## strontium orthoplumbate in Cmce
HSE results
atomic volume: 16 Å³/atom
observed: Sr2PbO4 (Pbam): volume = 15.47 Å³/atom (diffraction)

## O6 Sb1 Sc1 Sr2 in P2_1/c
r²SCAN results
atomic volume: 13 Å³/atom

## NdCu3Ga4O12 in Im-3
r²SCAN+U results
atomic volume: 10 Å³/atom

## copper arsenide (Cu5As) in Cmmm
r²SCAN+rVV10 results
atomic volume: 12 Å³/atom